Simulation summary

compound  symmetry  case  theory  remark  result  observed
zinc blende AlP  -  +1.6% [110] uniaxial strain  r2SCAN  -  calculated smallest direct gap 3.764 eV  unstrained AlP (F-43m): smallest direct gap 3.6 eV (298 K)
Pb2SSe  No. 166  -1% [1-100] uniaxial strain  PBE  -  average lateral strain 0.310 %  -
indium gallium aluminum selenide InGa2AlSe6  No. 8  -  PBE0@PBE  -  calculated bandgap energy 1.57 eV  -
L10 NiFe  -  under an applied pressure of 3 GPa  r2SCAN  -  net spin moment 1.70 μB per atom  Fe0.5Ni0.5 (alloy, Fm-3m) at ambient pressure: saturation moment per atom 1.69 μB (experimental value quoted from Swartzendruber et al.)
barium lanthanum tantalum oxide Ba2LaTaO6  No. 148  under biaxial strain of +1.5% in the (0001) plane  PW91  doubtful  direction-averaged hole mass mh (harmonic mean) 2.433 mₑ  -
intermetallic Fe2CoNi  No. 123  under biaxial strain of +0.5% in the (001) plane  PBEsol  -  density of states within about 0.2 eV of the Fermi energy 1.228 states/eV per atom; spin polarization ratio near the Fermi energy -73.43 %; maximum site-projected spin moment 2.799 μ_B  -
HfSiC2  No. 186  under biaxial strain of +1.6% in the (0001) plane  optB88-vdW  -  direction-averaged hole mass mh (harmonic mean) 0.593 mₑ  -
lanthanum titanium iron oxide La2TiFeO6  No. 38  -  r2SCAN  -  volume 19.6 Å3/atom  -